Computed values

RPBE+D3 run on trigonal Al2NP (space group P3m1) finished: average volume per atom = 15.2 Å3/atom
DFT-PBE run on orthorhombic perovskite strontium stannate (space group Pnma), uniaxial [010] strain of +2% finished: average volume per atom = 13.9 Å3/atom [measured: unstrained SrSnO3 (Pnma): volume = 13.07 Å³/atom (diffraction)]
SevenNet-0 (machine-learned potential) run on LuBiAl2O6 (space group R3) finished: average volume per atom = 10.8 Å3/atom
DFT-PBE run on orthorhombic TiMo4 (space group Fmmm) finished: average volume per atom = 15.9 Å3/atom